Calculated properties

According to PET-OMAD-S (machine-learned potential), Zn3STe2 (I-4m2) has a volume of 24.9 Å³/atom. At the r2SCAN level, rock salt barium sulfide (Fm-3m, No. 225) shows a volume of 33.1 Å³/atom. As measured, BaS (Fm-3m) has a volume of 32.58 Å³/atom (diffraction).